Calculated properties

PBE+D3(BJ) run on NbMoS4 in R3m finished: cell parameter a = 3.228 Å, length of lattice vector c = 35.23 Å, density ρ = 4.971 g/cm³, ⟨d_NN⟩ = 2.431 Å, shortest S–neighbor distance in the first coordination shell = 2.413 Å, maximum first-shell S–neighbour separation r_max = 2.451 Å
DFT (PBEsol) run on HfZrNb2O8 in Pmm2, +1% biaxial strain in the (001) plane finished: cell parameter a = 3.588 Å, b-axis length = 7.154 Å, length of lattice vector c = 5.031 Å, density ρ = 7.503 g/cm³, ⟨d_NN⟩ = 2.058 Å, shortest Nb–neighbor distance in the first coordination shell = 2.031 Å
DFT (PBEsol) run on La2MgGeO6 in P4/mmm finished: cell parameter a = 3.868 Å, length of lattice vector c = 7.666 Å, density ρ = 6.815 g/cm³, ⟨d_NN⟩ = 2.033 Å
DFT (PBE) run on Ti2CaBaO6 in P4mm, +2% (001) biaxial strain finished: cell parameter a = 5.643 Å, length of lattice vector c = 4.081 Å, density ρ = 4.717 g/cm³, ⟨d_NN⟩ = 2.044 Å, shortest Ca–neighbor distance in the first coordination shell = 2.417 Å, maximum first-shell Ca–neighbour separation r_max = 2.417 Å
DFT (PBEsol) run on AlLaO3 in Imma, -3% (001) biaxial strain finished: cell parameter a = 5.185 Å, b-axis length = 7.321 Å, length of lattice vector c = 5.468 Å, density ρ = 6.845 g/cm³, ⟨d_NN⟩ = 1.989 Å, shortest La–neighbor distance in the first coordination shell = 2.468 Å [experiment: unstrained AlLaO3 (perovskite, R-3c): density = 6.532 g/cm³ (from unit-cell volume)]
DFT (PBE) run on double perovskite MoFeBa2O6 in Fm-3m, external pressure of 1.5 GPa finished: cell parameter a = 8.102 Å, density ρ = 6.525 g/cm³, ⟨d_NN⟩ = 2.152 Å, shortest O–neighbor distance in the first coordination shell = 1.956 Å, maximum first-shell O–neighbour separation r_max = 2.095 Å, volume change = -1.060 % [experiment: MoFeBa2O6 (double perovskite, Fm-3m) at ambient pressure: a = 8.06 Å]
DFT (PBE) run on MnFeBiSrO6 in R3, -1.5% strain applied along the [0001] axis finished: cell parameter a = 5.579 Å, length of lattice vector c = 13.31 Å, density ρ = 6.988 g/cm³, ⟨d_NN⟩ = 2.047 Å, shortest Mn–neighbor distance in the first coordination shell = 1.917 Å, maximum first-shell Mn–neighbour separation r_max = 1.970 Å
DFT (PBEsol) run on Ga2In4As3Sb3 in Amm2, external pressure of 4.5 GPa finished: cell parameter a = 15.90 Å, b-axis length = 5.522 Å, length of lattice vector c = 6.042 Å, density ρ = 7.444 g/cm³, ⟨d_NN⟩ = 2.722 Å, shortest Sb–neighbor distance in the first coordination shell = 2.683 Å
DFT (PBEsol) run on VW4N5 in I4/m, external pressure of 4.5 GPa finished: cell parameter a = 6.817 Å, length of lattice vector c = 4.214 Å, density ρ = 14.52 g/cm³, ⟨d_NN⟩ = 2.092 Å, shortest W–neighbor distance in the first coordination shell = 2.128 Å, maximum first-shell W–neighbour separation r_max = 2.299 Å
DFT (PBEsol) run on δ′-Ti2N, -1.6% (001) biaxial strain finished: cell parameter a = 4.041 Å, length of lattice vector c = 8.855 Å, density ρ = 5.042 g/cm³, ⟨d_NN⟩ = 2.028 Å, shortest N–neighbor distance in the first coordination shell = 2.028 Å, maximum first-shell N–neighbour separation r_max = 2.042 Å [experiment: unstrained Ti2N (I41/amd): a = 4.149, c = 8.786 Å (powder neutron diffraction); unstrained Ti2N (P42/mnm): density = 4.913 g/cm³ (X-ray density)]
rev-vdW-DF2 run on hexagonal BN, +0.75% (0001) biaxial strain finished: cell parameter a = 2.529 Å, length of lattice vector c = 6.556 Å, density ρ = 2.270 g/cm³, ⟨d_NN⟩ = 1.460 Å, shortest N–neighbor distance in the first coordination shell = 1.460 Å, maximum first-shell N–neighbour separation r_max = 1.460 Å [experiment: unstrained BN (hexagonal, P63/mmc): density = 2.27 g/cm³ (theoretical density); unstrained BN (hexagonal, graphite-like, P63/mmc): a = 2.504, c = 6.674 Å]
PBE+D3(BJ) run on SnZrHfS6 in P3m1, +1.5% (0001) biaxial strain finished: cell parameter a = 3.687 Å, length of lattice vector c = 17.15 Å, density ρ = 4.779 g/cm³, ⟨d_NN⟩ = 2.570 Å, shortest Hf–neighbor distance in the first coordination shell = 2.555 Å, maximum first-shell Hf–neighbour separation r_max = 2.555 Å
PBE+D3(BJ) run on CuH4BiO4 in P2/m finished: cell parameter a = 4.416 Å, b-axis length = 3.740 Å, length of lattice vector c = 6.105 Å, density ρ = 5.610 g/cm³, ⟨d_NN⟩ = 1.228 Å, conventional unit-cell parameter β = 91.00 degrees
DFT (r2SCAN) run on WTiGe in P-62m, external pressure of 3 GPa finished: cell parameter a = 7.000 Å, length of lattice vector c = 3.283 Å, density ρ = 10.88 g/cm³, ⟨d_NN⟩ = 2.582 Å, shortest W–neighbor distance in the first coordination shell = 2.485 Å, maximum first-shell W–neighbour separation r_max = 2.599 Å
DFT (PBE) run on PtCu2Al in C2/m finished: cell parameter a = 9.193 Å, b-axis length = 2.801 Å, length of lattice vector c = 4.380 Å, density ρ = 10.68 g/cm³, ⟨d_NN⟩ = 2.593 Å, conventional unit-cell parameter β = 105.6 degrees
DFT (LDA) run on AlGa2InS6 in R3 finished: cell parameter a = 6.166 Å, length of lattice vector c = 16.63 Å, density ρ = 4.308 g/cm³, ⟨d_NN⟩ = 2.382 Å
DFT (PBEsol) run on MoWN2 in P3m1, -4.5% (0001) biaxial strain finished: cell parameter a = 2.775 Å, length of lattice vector c = 6.520 Å, density ρ = 11.76 g/cm³, ⟨d_NN⟩ = 1.999 Å, shortest N–neighbor distance in the first coordination shell = 1.996 Å, maximum first-shell N–neighbour separation r_max = 2.046 Å
DFT (PBEsol) run on Cu2GaAlO4 in P-3m1, +2% biaxial strain in the (0001) plane finished: cell parameter a = 2.970 Å, length of lattice vector c = 11.28 Å, density ρ = 5.546 g/cm³, ⟨d_NN⟩ = 1.878 Å, shortest Al–neighbor distance in the first coordination shell = 1.951 Å, maximum first-shell Al–neighbour separation r_max = 1.951 Å
DFT (PBE) run on B2 CoSi finished: cell parameter a = 2.786 Å, density ρ = 6.684 g/cm³, ⟨d_NN⟩ = 2.413 Å [experiment: CoSi (P213): density = 6.582 g/cm³ (X-ray)]
DFT (PBE) run on Al2In2O3S3 in R3, external pressure of 10 GPa finished: cell parameter a = 5.658 Å, length of lattice vector c = 14.87 Å, density ρ = 5.168 g/cm³, ⟨d_NN⟩ = 2.118 Å, shortest In–neighbor distance in the first coordination shell = 2.319 Å, maximum first-shell In–neighbour separation r_max = 2.679 Å
PBE+D3(BJ) run on Ga3InSe2S2 in P3m1, external pressure of 4.5 GPa finished: cell parameter a = 3.662 Å, length of lattice vector c = 15.12 Å, density ρ = 5.165 g/cm³, ⟨d_NN⟩ = 2.423 Å, shortest Se–neighbor distance in the first coordination shell = 2.439 Å, maximum first-shell Se–neighbour separation r_max = 2.440 Å
rev-vdW-DF2 run on PbGeP2 in R3m, at 3 GPa finished: cell parameter a = 3.747 Å, length of lattice vector c = 24.91 Å, density ρ = 5.622 g/cm³, ⟨d_NN⟩ = 2.401 Å, shortest Ge–neighbor distance in the first coordination shell = 2.285 Å, maximum first-shell Ge–neighbour separation r_max = 2.392 Å
DFT (PBEsol) run on wurtzite MnO, (0001)-layered antiferromagnetic order finished: cell parameter a = 3.321 Å, length of lattice vector c = 5.287 Å, density ρ = 4.664 g/cm³, ⟨d_NN⟩ = 1.938 Å [experiment: MnO (Fm-3m): density = 5440 kg/m³ (293 K); MnO (P63mc): a = 3.372, c = 5.386 Å (diffraction)]
DFT (PBE) run on BiTi8O7 in Cmmm, +1.2% (001) biaxial strain finished: cell parameter a = 7.947 Å, b-axis length = 17.12 Å, length of lattice vector c = 3.006 Å, density ρ = 5.715 g/cm³, ⟨d_NN⟩ = 2.085 Å, shortest Ti–neighbor distance in the first coordination shell = 1.994 Å
DFT (PBE) run on Ca2Ni12As7 in P-6 finished: cell parameter a = 9.394 Å, length of lattice vector c = 3.828 Å
DFT (PBE) run on Mn3Nd2Ge3Si2 in Ibam finished: cell parameter a = 9.787 Å, b-axis length = 12.34 Å, length of lattice vector c = 5.772 Å
DFT (LDA) run on Mo3WN4 in P-6m2, +1% strain applied along the [1-100] axis finished: cell parameter a = 2.845 Å, length of lattice vector c = 11.26 Å, density ρ = 11.17 g/cm³, ⟨d_NN⟩ = 2.135 Å, shortest W–neighbor distance in the first coordination shell = 2.117 Å, maximum first-shell W–neighbour separation r_max = 2.125 Å
DFT (PBEsol) run on cinnabar-type HgTe, external pressure of 3 GPa finished: cell parameter a = 4.368 Å, length of lattice vector c = 10.02 Å, density ρ = 9.880 g/cm³, ⟨d_NN⟩ = 2.737 Å, shortest Hg–neighbor distance in the first coordination shell = 2.737 Å, maximum first-shell Hg–neighbour separation r_max = 3.009 Å [experiment: HgTe (sphalerite, F-43m) at ambient pressure: density = 8.0855 g/cm³ (298 K, X-ray density)]
DFT (PBE) run on SnCuAg2 in Pm finished: cell parameter a = 5.164 Å, b-axis length = 4.670 Å, length of lattice vector c = 5.942 Å, density ρ = 9.225 g/cm³, ⟨d_NN⟩ = 2.850 Å, conventional unit-cell parameter β = 90.26 degrees
DFT (PBEsol) run on D019 GaTi3 in P63/mmc finished: cell parameter a = 5.614 Å, length of lattice vector c = 4.591 Å, density ρ = 5.653 g/cm³, ⟨d_NN⟩ = 2.758 Å, shortest Ti–neighbor distance in the first coordination shell = 2.747 Å, maximum first-shell Ti–neighbour separation r_max = 2.867 Å [experiment: a = 5.742, c = 4.635 Å (diffraction)]
DFT (PBE) run on Ni17Ho2C3 in R-3m finished: cell parameter a = 8.515 Å, length of lattice vector c = 12.24 Å
DFT (PBEsol) run on Pb2SiGe3 in Cm finished: cell parameter a = 14.18 Å, b-axis length = 4.268 Å, length of lattice vector c = 6.079 Å, density ρ = 6.596 g/cm³, ⟨d_NN⟩ = 2.525 Å, conventional unit-cell parameter β = 115.3 degrees